First-principles data

DFT-PBE predicts that Mo2CrN3 (No. 148) has a density of states within about 0.4 eV of the Fermi energy of 0.554 states/eV per atom, an electron spin polarization in an energy window around E_F of 9.53 % and a highest spin moment of any atom of 0.892 Bohr magnetons.
Experiment gives unstrained WMoS4 (alloy, P63/mmc) a band gap of 1.4 eV (photoluminescence at ambient conditions). revPBE gives WMoS4 (No. 164) (+1% biaxial strain in the (0001) plane) a calculated VBM–CBM gap of 0.78 eV.